First-principles data

GFN1-xTB (tight binding) gives Ag3AuCl4 in #139 (remark: doubtful: it relaxed to a cell whose proportions differ from the given one's by over 8%) a volume of 21.8 Å³ per atom.
PET-OMat-S (machine-learned potential) gives MnNiZn2Te4 in #25 (+2% (001) biaxial strain) a volume of 28.5 Å³ per atom.
PET-OMat-S (machine-learned potential) gives Co2OS in P-6m2 (at 10 GPa) a volume of 11.3 Å³ per atom.
SevenNet-l3i5 (machine-learned potential) gives ordered Ba0.5Sr0.5HfO3 in #123 (at 12 GPa) a volume of 13.6 Å³ per atom.
PET-MAD-S 1.6 (machine-learned potential) predicts that TiNbAlC in #187 (-1% (0001) biaxial strain) has a volume of 13.9 Å³ per atom.
GFN1-xTB (tight binding) gives ordered In0.25Ga0.75N in #6 a volume of 13.9 Å³ per atom.
GFN1-xTB (tight binding) predicts that RuCo2NiSi8 in C2/m (at 12 GPa) has a volume of 13.6 Å³ per atom.
SevenNet-0 (machine-learned potential) predicts that AgCu2Sn in #38 has a volume of 16.2 Å³ per atom.
PET-MAD-S 1.6 (machine-learned potential) predicts that MgAg2 in Immm (-0.75% uniaxial strain along [001]) has a volume of 17.8 Å³ per atom.
PET-MAD-S 1.6+D3(BJ) (machine-learned potential) predicts that S in #154 has a volume of 25.0 Å³ per atom. Experiment gives S (Fddd) a volume of 25.52 Å³/atom (diffraction).
DFT-PBEsol gives ordered Sn0.25Si1.25Ge0.5C in #8 (+2.25% (010) biaxial strain) a volume of 14.7 Å³ per atom.
DFT-PBE predicts that Si3CGe2 in #156 has a volume of 17.9 Å³ per atom.
rigid-ion Morse (force field) gives CuAlTi2O6 in R3 (-2% uniaxial strain along [1-100]) a volume of 9.4 Å³ per atom.
PW91 gives TaPF in #65 a volume of 16.5 Å³ per atom.
PET-MAD-S 1.6 (machine-learned potential) gives ordered Cd0.75Zn0.25S in #215 a volume of 23.8 Å³ per atom.
PBE+D3(BJ) gives ordered In0.5Ga0.5Te in #187 a volume of 32.3 Å³ per atom.
MACE-MPA-0 (machine-learned potential) gives I2O5 in #14 (+1.5% (010) biaxial strain) a volume of 17.2 Å³ per atom.
DFT (LDA) predicts that ordered Ta0.5Nb0.5Bi in #44 has a volume of 22.1 Å³ per atom.
PET-OMAD-S (machine-learned potential) predicts that Ti4MoN5 in #12 (-3% (001) biaxial strain) has a volume of 9.1 Å³ per atom.
DFT (LDA) predicts that ordered In0.5Al0.5P0.5Sb0.5 in #160 (+2% (0001) biaxial strain) has a volume of 27.2 Å³ per atom.
DFT-PBE gives Ge7Sn in P3m1 (-3% biaxial strain in the (0001) plane) a volume of 24.2 Å³ per atom.
PBE+D3 gives LiNO3 in R3m a volume of 10.8 Å³ per atom.
DFT-PBEsol predicts that GaPO4 in #20 (uniaxial strain ∥ [010]: +1.6%) has a volume of 14.4 Å³ per atom. Measurements on unstrained GaPO4 (C2221) find a volume of 13.89 Å³/atom (diffraction).
DFT-r2SCAN gives half-Heusler LuNiBi a volume of 21.5 Å³ per atom.